First-principles data

- tetragonal Pb<sub>4</sub>SSe<sub>2</sub>Te (space group P4/mmm, no. 123), phosphorus substituting for sulfur (P<sub>S</sub>), 1 in 4: DFT-r2SCAN lattice constant a 4.401 Å, lattice constant c 12.38 Å, mean distance from the doped site to its 6 nearest neighbours 2.956 Å, change in volume per atom -0.928 %
- tetragonal Fe<sub>3</sub>PtNi<sub>4</sub> (space group I4/mmm, no. 139): DFT-r2SCAN lattice constant a 5.115 Å, lattice constant c 7.203 Å
- monoclinic LiFeW2O8 (space group C2/c): DFT-r2SCAN (remark: not the ground state) lattice constant a 9.284 Å, lattice constant b 11.46 Å, lattice constant c 4.892 Å [measured: a = 9.3, b = 11.43, c = 4.907 Å (monoclinic wolframite-type double tungstate, 300 K, powder X-ray diffraction, on the paper's own axes)]
- triclinic Re<sub>2</sub>STe<sub>3</sub> (space group P-1, no. 2): HSE06+D3 lattice constant a 6.835 Å, lattice constant b 6.986 Å, lattice constant c 7.016 Å, density 9.278 g/cm³, mean distance to the nearest neighbour 2.491 Å, mean spacing of the layers 6.710 Å
- KTi3O6 (space group P21/m): DFT-r2SCAN lattice constant a 9.373 Å, lattice constant b 2.937 Å, lattice constant c 9.388 Å, density 3.850 g/cm³, mean distance to the nearest neighbour 1.997 Å, β of the conventional cell 111.5 °
- monoclinic BaAg<sub>3</sub>Sb<sub>2</sub> (space group C2/m, no. 12): DFT-r2SCAN lattice constant a 17.63 Å, lattice constant b 4.674 Å, lattice constant c 8.383 Å, density 7.464 g/cm³, mean distance to the nearest neighbour 2.931 Å, β of the conventional cell 114.8 °
- monoclinic Ga<sub>3</sub>Al<sub>2</sub>N<sub>2</sub>P<sub>3</sub> (space group Cm, no. 8), arsenic substituting for nitrogen (As<sub>N</sub>) (next to 2 Al and 2 Ga), 1 in 6: DFT-r2SCAN lattice constant a 12.08 Å, lattice constant b 3.634 Å, lattice constant c 8.866 Å, mean distance from the doped site to its 4 nearest neighbours 2.401 Å, change in volume per atom 5.015 %
- tetragonal Sc<sub>4</sub>ZrRh<sub>5</sub> (space group P4/mmm, no. 123), tantalum substituting for zirconium (Ta<sub>Zr</sub>), 1 in 4: DFT-r2SCAN lattice constant a 3.232 Å, lattice constant c 16.04 Å, mean distance from the doped site to its 8 nearest neighbours 2.733 Å, change in volume per atom -0.565 %
- monoclinic Nb<sub>5</sub>Sn (space group C2/m, no. 12), antimony substituting for tin (Sb<sub>Sn</sub>), 1 in 4: DFT-r2SCAN lattice constant a 4.605 Å, lattice constant b 13.81 Å, lattice constant c 3.493 Å, mean distance from the doped site to its 14 nearest neighbours 3.088 Å, change in volume per atom -0.015 %
- double perovskite Cs<sub>2</sub>AgAuCl<sub>6</sub> (space group I4/mmm, no. 139), bromine substituting for chlorine (Br<sub>Cl</sub>) (next to 1 Au), 1 in 18: DFT-r2SCAN lattice constant a 7.312 Å, lattice constant c 11.18 Å, mean distance from the doped site to its nearest neighbour 2.471 Å, change in volume per atom 0.997 %
- tetragonal Mn<sub>2</sub>Au<sub>3</sub>Al (space group P4mm, no. 99), cadmium substituting for gold (Cd<sub>Au</sub>) (next to 4 Al, 1 Au and 5 Mn), 1 in 12: DFT-r2SCAN lattice constant a 3.453 Å, lattice constant c 8.428 Å, mean distance from the doped site to its 10 nearest neighbours 2.883 Å, change in volume per atom 1.346 %
- hexagonal perovskite Ba<sub>5</sub>Nb<sub>4</sub>O<sub>15</sub>, scandium substituting for barium (Sc<sub>Ba</sub>) (site 3 of 3), 1 in 5: DFT-r2SCAN lattice constant a 5.831 Å, lattice constant c 11.84 Å, mean distance from the doped site to its 12 nearest neighbours 2.861 Å, change in volume per atom -0.724 %
- triclinic CdGe<sub>2</sub>O<sub>5</sub> (space group P-1, no. 2), copper substituting for cadmium (Cu<sub>Cd</sub>), 1 in 4: DFT-r2SCAN lattice constant a 5.270 Å, lattice constant b 5.513 Å, lattice constant c 6.946 Å, mean distance from the doped site to its 8 nearest neighbours 2.415 Å, change in volume per atom -1.997 %
- monoclinic Sc<sub>3</sub>NO<sub>3</sub> (space group P2<sub>1</sub>/m, no. 11), silicon substituting for nitrogen (Si<sub>N</sub>), 1 in 4: DFT-r2SCAN lattice constant a 6.060 Å, lattice constant b 3.258 Å, lattice constant c 8.771 Å, mean distance from the doped site to its 5 nearest neighbours 2.435 Å, change in volume per atom 5.631 %
- hexagonal Mg<sub>6</sub>ZnAl (space group P-6m2, no. 187): DFT-r2SCAN lattice constant a 6.147 Å, lattice constant c 4.921 Å
- CrMn2C (space group Cmcm): DFT-r2SCAN lattice constant a 2.678 Å, lattice constant b 8.227 Å, lattice constant c 6.582 Å